Computed values

Ge2IrPt3Si2 [Pm, No. 6]; DFT (PBEsol); volume: 15.3 Å³ per atom
GaIn5N6 [Cm, No. 8], ε_[001] = +1.6%, uniaxial; GFN1-xTB (tight binding); volume: 16.6 Å³ per atom
ordered Hf0.5Ti0.5Sn0.5Si0.5O4 [I-4m2, No. 119], at a pressure of 4 GPa; r2SCAN meta-GGA; volume: 11.2 Å³ per atom
Hf2ZrSe4Te2 [C2/m], +1.5% biaxial strain in the (100) plane; PBE+D3(BJ); volume: 26.5 Å³ per atom
Ag8S [Immm, No. 71], starting from the Immm structure; GFN1-xTB (tight binding); volume: 20.2 Å³ per atom
GeHfN8Si4 [Pm, No. 6], ε_biax = +2.4% in the (001) plane; GFN1-xTB (tight binding); volume: 12.5 Å³ per atom
10H-CSi [P3m1, No. 156]; r2SCAN meta-GGA; volume: 10.4 Å³ per atom; vs observed: volume 10.34 Å³/atom (diffraction)
B1 HLi, ε_[110] = +3%, uniaxial; PBE+D3(BJ); volume: 7.5 Å³ per atom; vs observed: unstrained HLi (Fm-3m): volume 8.45 Å³/atom (diffraction)